compound, space group, case, method, remark, result, experiment
PdZn, R-3m, "neutral Zn-on-Pd antisite, 32-atom cell", LDA, -, density of states within about 0.4 eV of the Fermi level 0.359 states/eV per atom, -
LuYIr6BC3, "P-6m2, hexagonal", -, SCAN, -, density of states within about 0.4 eV of the Fermi level 0.322 states/eV per atom, -
CoAl, P213, "neutral Al-on-Co antisite, 32-atom cell, Co-rich", r2SCAN, doubtful: it includes the strain energy of another functional's geometry, defect formation energy 0.1 eV, -
ordered Ta0.75Nb0.25C, "Cmmm, orthorhombic", -, rSCAN, -, density of states within about 0.4 eV of the Fermi level 0.311 states/eV per atom, -
BaAg2As2, "I4/mmm, tetragonal", -, PBEsol, -, energy of formation -0.5 eV/atom, -
Ni, Fm-3m, "(110) surface, 3.7 Å film", PBEsol, -, calculated band gap 0.0 eV, "bulk Ni (Fm-3m): band gap 0 eV (a metal, no gap)"
ordered In0.5Ga1.5O3, "Cm, monoclinic", -, HSE06@PBE, -, calculated widest gap near the Fermi level 2.880 eV; calculated gap between filled and empty levels 2.880 eV, "In0.5Ga1.5O3 (alloy, monoclinic beta-Ga2O3 type (dominant), C2/m): band gap 4.55 eV (film)"
Ga2PAs, F-43m, "neutral P-on-Ga antisite (next to 4 P), 32-atom cell", PBEsol, doubtful, net spin moment of the cell 0.189 μB; largest spin moment on one atom 0.024 μB, -
SnGeSi10, "Pm, monoclinic", -, MACE-MPA-0 (machine-learned potential), -, energy of formation 0.1 eV/atom, -
ordered NiGa0.5Al0.5, "Fm-3m, cubic", -, PBEsol, -, density of states within about 0.2 eV of the Fermi level 0.419 states/eV per atom; mean Fermi velocity 7.225 10⁵ m/s, -
RuRhAgAl, "F-43m, cubic", -, PBE, -, volume 15 Å³/atom, -
Fe2CoNi, "Imm2, orthorhombic", "(100)-oriented surface, t_film = 6.2 Å", PBE, -, net moment 2.0 μB/atom, -